DFT results

crystal; space group; case; experimental value; method; strong-absorption onset (α = 10 μm⁻¹) [eV]; power reflection coefficient at 589 nm [%]; n(589 nm); Im(ñ) at 589 nm; n(193 nm); Im(ñ) at 193 nm
gamma-TeO2; P2_12_12_1; ε_[001] = -2%, uniaxial; unstrained TeO2 (phase not stated): refractive index 2.26 (at 633 nm, circularly polarised light); hybrid DFT (HSE06); 4.664; 11.86; 2.051; 0.000; 2.162; 0.964
Cd2SeS; Pmc21; -; Cd2SeS (alloy, P63mc): refractive index 2.35 (film, transmission); DSH; 3.348; 19.46; 2.579; 0.029; 2.281; 1.449
Hf2TeSeH2Br2; Pm; -; -; GW (G0W0@r²SCAN); 3.030; 23.87; 2.910; 0.000; 2.448; 1.979
InZnAsSe; R3m; under biaxial strain of +3% in the (0001) plane; -; DFT (r2SCAN); 2.038; 29.75; 3.319; 0.493; 1.769; 2.095
cubic antiperovskite Ca3GeO; -; P = 2 GPa; -; DFT (r2SCAN); 1.107; 33.98; 3.269; 1.257; 1.093; 1.516
MgPb3S4; Cmmm; -; -; evGW0@PBEsol; 2.317; 35.45; 3.923; 0.274; 1.006; 1.841
CuSiPS; R3m; -; -; DFT (r2SCAN); 2.158; 31.12; 3.462; 0.440; 2.240; 2.223
Zn5HgS5Se; P3m1; ε_[0001] = -2.4%, uniaxial; -; DFT (r2SCAN); 3.481; 20.08; 2.617; 0.124; 2.449; 1.840
HgAg2SiS4; Pmn2_1; -; -; hybrid DFT (HSE06); 3.233; 19.51; 2.581; 0.056; 2.421; 1.198
ScSnIO6; P312; -; -; hybrid DFT (HSE06); 2.808; 20.75; 2.673; 0.003; 2.550; 1.271
CsNaO8BrCl; R3m; -; -; hybrid DFT (HSE06); 7.213; 4.869; 1.566; 0.000; 1.765; 0.006
Bi2Cu3KRb2; R-3m; using the Rb2KCu3Sb2 cell parameters; -; DFT (PBEsol); 1.580; 45.50; 4.126; 2.002; 0.928; 1.562